Simulation summary

We ran DFT (PBEsol) on Mo3Pd in Pm-3n and found that its volume is 15.1 Å³/atom.

When GaAl3N2As2 in Cm is calculated with DFT (PBEsol), the density of states within about 0.2 eV of the Fermi level is 0.044 states/eV per atom.

When Sc3AlSi2 in Immm is calculated with r²SCAN+rVV10, the density of states within about 0.2 eV of the Fermi level is 0.541 states/eV per atom.

We ran SOGGA11 on orthorhombic ordered Ga$_{0.75}$Al$_{0.25}$Sb in Amm2 and found that its calculated band gap is 0.40 eV.

When hexagonal Au$_5$Cd in P$\bar{6}$2m is calculated with DFT (PBEsol), the resistivity times mean free path, ρλ (in the basal plane) is 9.493 10⁻¹⁶ Ω m², the resistivity times mean free path, ρλ (along c) is 8.826 10⁻¹⁶ Ω m², the Poisson's ratio (Hill average) is 0.408, the longitudinal speed of sound in a polycrystal is 3.352 km/s, the transverse speed of sound in a polycrystal is 1.319 km/s and the elastic Debye temperature is 172.0 K.

We ran HISS on monoclinic La$_3$SbBiAs in C2/c and found that its volume is 33.7 Å³/atom.

We ran r2SCAN meta-GGA on NiCuTe in F-43m (at 10 GPa) (remark: without LO-TO splitting) and found that its top optical phonon is 254 cm-1.

We ran r2SCAN meta-GGA on monoclinic Cd$_3$Al$_3$SbAs$_2$Se$_3$ in Cm and found that its mean distance from As to its 4 nearest neighbours is 2.516 Å and its mean distance from Sb to its 4 nearest neighbours is 2.685 Å.

When tetragonal CuInBr$_4$ in I$\bar{4}$ is calculated with PET-OMAD-S+D3(BJ) (machine-learned potential), the volume is 27.4 Å³/atom.

When tetragonal AgZn$_2$InSe$_4$ in I$\bar{4}$2m (-3% biaxial strain in the (001) plane) is calculated with PET-OMat-S+D3(BJ) (machine-learned potential), the energy relative to the unstrained cell is 7.615 meV/atom and the mean in-plane stress, positive in tension is -1.669 GPa.

We ran AM05 on orthorhombic Na$_2$GeClBr$_3$ in Immm and found that its hole mass (harmonic mean over directions) is 0.151 m_e.

When cubic HfPdCu$_4$ in F$\bar{4}$3m is calculated with HSE06 hybrid DFT (remark: without LO-TO splitting), the top optical phonon is 336 cm-1.

When tetragonal ZnAgSb in P4/nmm is calculated with DFT (PBEsol) (remark: without LO-TO splitting), the top optical phonon is 168 cm-1.

We ran DFT (PBEsol) on trigonal Hg$_4$OTe$_3$ in P3m1 and found that its lowest optical phonon at the zone centre (negative if imaginary) is -127.0 cm⁻¹.

We ran DFT (PBEsol) on tetragonal AuCu$_2$VSe$_4$ in P$\bar{4}$2m and found that its hole mass (harmonic mean over directions) is 0.467 m_e, its shear modulus (Hill average) is 20.46 GPa, its Young's modulus (Hill average) is 52.35 GPa, its elastic constant C11 is 74.41 GPa and its elastic constant C12 is 19.97 GPa.

We ran optB88-vdW on CsPd2H in Fd-3m and found that its bulk modulus is 59 GPa.

When orthorhombic RuGa$_2$ in Fddd (+1% biaxial strain in the (100) plane) is calculated with r2SCAN meta-GGA, the lowest optical phonon at the zone centre (negative if imaginary) is 82.01 cm⁻¹, the mean lattice thermal conductivity at 300 K is 6.869 W/(m K) and the mean lattice thermal conductivity at 300 K with a single isotope of each element is 7.063 W/(m K). Experiment gives unstrained RuGa2 (Fddd) a thermal conductivity of 7 W/(m K) (polycrystal, 95% dense, 295 K, laser flash).

When tetragonal YAlOSe$_2$ in P4/nmm is calculated with DFT (PBEsol), the hole mass (harmonic mean over directions) is 0.414 m_e.

When AgRhSe2 in R-3m is calculated with DFT (PBEsol), the elastic Debye temperature is 144.9 K.

When Cr3Fe3Ir2N2 in Fmmm is calculated with HSE06 hybrid DFT, the net moment is 2.22 μB/atom.

We ran DFT-LDA on rhombohedral ordered Ga$_{0.2}$Al$_{0.8}$Sb$_{0.6}$As$_{0.4}$ in R3m and found that its energy of formation is -0.20 eV/atom.

We ran rVV10 on trigonal ordered TiS$_{1.25}$Te$_{0.75}$ in P3m1 and found that its density of states within about 0.4 eV of the Fermi level is 0.564 states/eV per atom, its shear modulus (Hill average) is 16.42 GPa, its Young's modulus (Hill average) is 42.79 GPa, its elastic constant C11 is 97.91 GPa, its elastic constant C12 is 29.71 GPa and its elastic constant C13 is 14.40 GPa.

We ran HSE06 hybrid DFT on Zr3Pd4Bi3As in I222 and found that its mean electron mass is 0.24 m_e.

When rhombohedral Hf$_3$Al$_2$B$_4$ in R32 (+1.6% uniaxial strain along [1-100]) is calculated with r2SCAN meta-GGA, the volume is 12.5 Å³/atom.

We ran r2SCAN meta-GGA on cubic KSrBi in F$\bar{4}$3m and found that its density is 4.144 g/cm³, its mean distance to the nearest neighbour is 3.522 Å, its lattice constant a is 8.134 Å and its mean distance from the Bi site to its 8 nearest neighbours is 3.522 Å.

We ran MACE-MPA-0 (machine-learned potential) on orthorhombic Rb$_3$Cu$_2$I$_5$ in Immm and found that its energy of formation is -1.03 eV/atom.

We ran SCAN on tetragonal SrMgPdGe$_2$ in I$\bar{4}$m2 (+4.5% shear strain between [100] and [001]) and found that its density of states within about 0.2 eV of the Fermi level is 0.319 states/eV per atom.

When MgP in I4/mmm is calculated with r2SCAN meta-GGA (remark: without LO-TO splitting), the top optical phonon is 477 cm-1.

When trigonal In$_3$NAsSb in P3m1 (+1% uniaxial strain along [1-100], other dimensions held) is calculated with r2SCAN meta-GGA (remark: doubtful), the Drude plasma energy (mean over directions) is 1.968 eV.

We ran MACE-MPA-0 (machine-learned potential) on trigonal ScCo$_2$ZnGe$_2$ in P$\bar{3}$m1 and found that its elastic constant C44 is 54.08 GPa, its Poisson's ratio (Hill average) is 0.294, its longitudinal speed of sound in a polycrystal is 5.121 km/s, its transverse speed of sound in a polycrystal is 2.765 km/s and its elastic Debye temperature is 374.7 K.

We ran DFT (PBEsol) on monoclinic ordered Y$_3$Al$_{0.5}$Ga$_{0.5}$Se$_2$ in C2/m and found that its lowest optical phonon at the zone centre (negative if imaginary) is 82.30 cm⁻¹.

We ran PBEsol+D3 on MgZnSi2Sb3P in P1 (+1.6% uniaxial strain along [001], other dimensions held) and found that its calculated band gap is 0.69 eV.